Computed values

| formula | symmetry | system | observed | method | atomic volume [A^3/atom] |
|---|---|---|---|---|---|
| ordered AlP0.5As0.5 | Pmn2_1 | (001) plane strained biaxially by -0.8% | - | GFN1-xTB (tight binding) | 21.2 |
| GeBi3SbTe7 | P3m1 | (0001) plane strained biaxially by +1.2% | - | r²SCAN+rVV10 | 33.5 |
| SnGeSi8C10 | Pm | - | - | PET-MAD-S 1.6+D3(BJ) (machine-learned potential) | 11.0 |
| Tl6NI3 | Fm-3m | - | - | PBEsol | 39.2 |
| TiRuO3 | R3c | - | - | PW91 | 10.4 |
| AuCuSnBi | P3m1 | - | - | PET-OMat-S (machine-learned potential) | 22.9 |
| Ag3Cs5 | P3m1 | - | - | PBE | 69.2 |
| Si2CGe | Pmn21 | - | - | PBEsol | 14.7 |
| ordered Si2.5Ge0.5N4 | Cc | (001) plane strained biaxially by +1% | - | GFN1-xTB (tight binding) | 11.8 |
| Sc3InN4 | I4/mmm | - | - | r2SCAN | 11.7 |
| SnHfO4 | Cmmm | - | - | LDA | 12.2 |
| ordered SnSe1.5Te0.5 | P3m1 | - | - | r²SCAN+D3(BJ) | 26.9 |
| MoTiCN | P3m1 | [1-100] axis strained uniaxially by -1% | - | AM05 | 10.0 |
| InF3 | R-3c | - | volume = 15.19 Å³/atom (diffraction) | AM05 | 14.2 |
| HfWSe2Te2 | P-6m2 | [11-20] axis strained uniaxially by -1% | - | PBE+D3(BJ) | 22.8 |
| GaP | R-3m | - | GaP (F-43m): volume = 20.24 Å³/atom (diffraction) | GFN1-xTB (tight binding) | 23.6 |